Computed values

crystal  symmetry  case  theory  result  experiment
O7 Sb4  P1̄  -  DFT-PBEsol  vt (polycrystal) 2.486 km s⁻¹; Debye temperature from elastic wave velocities 334.6 K  -
ordered BaZr₀.₅Ti₀.₅O₃  Fm3̄m  +0.75% uniaxial strain along [111]  DFT-r2SCAN  cell volume per atom 13.8 Å3/atom  -
Hf2 N3 V2  Imm2  -  DFT-PBEsol  ΔHf -1.30 eV/atom  -
lithium orthotantalate  C2/m  +1% biaxial strain in the (001) plane  DFT (LDA)  calculated Eg (direct) 2.759 eV  unstrained Li3TaO4 (alloy, Fm-3m): smallest direct gap = 4.95 eV (diffuse reflectance)